DFT results

Within r²SCAN, Na2CN2 [C2/m] is found to have a high-frequency dielectric constant ε∞ of 2.64, a wavenumber of the softest optical phonon of 135 cm⁻¹, a highest Γ-point phonon frequency including LO–TO splitting of 2159 cm⁻¹ and a reciprocal effective permittivity for polarons (1/ε∞ − 1/ε0) of 0.213.
Cd₆Sn₅As₁₂ [I4̄3m] was studied in r2SCAN+rVV10, where its mass density equals 5.06 g/cm^3, its energy relative to the most stable decomposition products equals 201 meV/atom and its cohesion energy equals 2.67 eV/atom.
The (211) face of zinc-blende ZnPo was studied in r2SCAN+rVV10, where its E_surf equals 0.49 J m-2.
Within r2SCAN+U, potassium tetratitanate [P2₁/m] is found to have a total magnetic moment per atom of 0.00 Bohr magnetons per atom.
K₃Ag [C2/m] was studied in r²SCAN, where its bulk modulus B0 equals 5 GPa.
Within r2SCAN+rVV10, Sr₅Sb₂O₂ [Ima2] is found to have an atomic volume of 29.2 Å3/atom.
Within r2SCAN+rVV10, LiGe₃N₄ [Pbca] is found to have a mass density of 5.00 g/cm^3, an energy relative to the most stable decomposition products of 28 meV/atom and a cohesion energy of 4.53 eV/atom.
Within r²SCAN, BaGeSi [I4₁md] is found to have an atomic volume of 27.0 Å3/atom.
Within r2SCAN+U with independent particles and r2SCAN+U's gap, where absorption reaches 1 per μm, Lu₂CuMnO₆ [P2₁/c] (remark: by direct transitions alone, 0.34 eV above the indirect gap) is found to have a photon energy at which the absorption coefficient reaches 1 μm⁻¹ of 1.54 eV.
Within r²SCAN, HfTa₃B₈ [P6/mmm] is found to have a shear modulus μ of 222 GPa and a tensile modulus of 535 GPa.
The (0001) face of Sc₆AlB₈O₃ [P3̄m1] was studied in r²SCAN, where its E_surf equals 1.60 J m-2.
Within Meep, on r2SCAN with the gap of HSE06, MgHf2CoNi2Sb3 [P3m1] is found to have a WGP ER (λ = 365 nm) of 57.3 dB and a wire-grid transmission for the passed polarisation at 365 nm of 59 %.
Within r2SCAN+rVV10, from the optical spectrum, K₂MgAu₂ [Immm] is found to have a plasma frequency of the Drude term of 5.13 eV.
Within r²SCAN, PdSi₃P₄ [I4̄2m] is found to have a bulk modulus B0 of 110 GPa.
Within r²SCAN, the (110) face of K₆Mg₃As₄S₁₂ [I4̄3d] is found to have an E_surf of 0.50 J m-2.
orthorhombic bismuth titanate [Aea2] was studied in Meep, on r2SCAN with the gap of HSE06, where its flat-lens zone efficiency η under 633 nm illumination equals 53 %.
As measured, GeSe (Pnma) has a volume of 22.91 Å³/atom (diffraction). Within optB86b-vdW, germanium selenide [Pmc2₁] (NM calculation) is found to have an atomic volume of 24.0 Å3/atom.
Within AMSET without the carriers' screening of phonons (r2SCAN's bands fitted to HSE06's, with spin-orbit coupling), KGaSb₄ [Pnma] (temperature: 600, bands: hse06, carriers: holes, doping: 19) is found to have a Seebeck coefficient calculated with AMSET at 600 K and a hole concentration of 10¹⁹ cm⁻³ of 312 μV K⁻¹, a maximum p-type power factor at 600 K from AMSET of 7.8 μW/(cm K²), a doping-optimised p-type AMSET power factor along the most favourable axis at 600 K of 24.6 μW/(cm K²), an AMSET peak σS² along the most favorable axis divided by σS² along the least favorable axis at equal p-type doping and 600 K of 177.6 and a ZT_max (p-type, T = 600 K, κph assumed) of 0.38.
mullite-type GdMn₂O₅ was studied in r²SCAN, where its enthalpy of formation equals -2.70 eV/atom.
Within r²SCAN, Cu7Zn2Al [Amm2] is found to have an enthalpy of formation of -0.13 eV/atom.
Within PBE0, LuHgF₅ [P6₃/m] is found to have an enthalpy of formation of -2.99 eV/atom.
Li₇V₂O₆F₃ [Cmcm] was studied in r2SCAN+U, where its shear modulus μ equals 42 GPa and its tensile modulus equals 108 GPa.
Within Boltzmann equation in PET-MAD, on a structure that the potential relaxed and DFT didn't, Cu6Sc3In2AlO12 [P-31m] (temperature: 300, grain: 50) is found to have a mean LTC at 300 K (phonon Boltzmann equation, machine-learned force field) of 13.86 W/(m·K), a MLIP-BTE lattice thermal conductivity κL in the best-conducting direction at 300 K of 14.45 W/(m·K), a min. principal κL (300 K, BTE, MLIP) of 12.67 W/(m·K), a MLIP-based Boltzmann-transport lattice thermal conductivity anisotropy (highest/lowest direction) at 300 K of 1.14, an orientation-averaged phonon thermal conductivity at 300 K excluding phonon-isotope scattering (BTE with MLIP force constants) of 14.13 W/(m·K) and a mean relative phonon linewidth at 300 K (BTE, machine-learning potential) of 1.39 %.
Within r²SCAN, the (011̄3) face of Ba₂LaAs₂Cl [P3̄m1] is found to have an E_surf of 0.43 J m-2.